compound & symmetry & system & method & volume [Å³/atom] & experiment \\
\hline
anatase HfO2 & I41/amd & at 9 GPa & PET-OMat-S (machine-learned potential) & 13.5 & HfO2 (P21/c) at ambient pressure: volume = 11.53 Å³/atom (diffraction) \\
Al2LaLuO6 & Pm, #6 & - & PBE & 12.5 & - \\
thallium tetrafluoroaluminate & I4/mcm, #140 & (110) biaxial strain, ε = -0.75% & PBEsol & 13.6 & unstrained TlAlF4 (I4/mcm): volume = 14.11 Å³/atom (diffraction) \\
WC-type niobium nitride & - & at a pressure of 12 GPa & r2SCAN & 10.5 & NbN (P-6m2) at ambient pressure: volume = 10.44 Å³/atom (diffraction) \\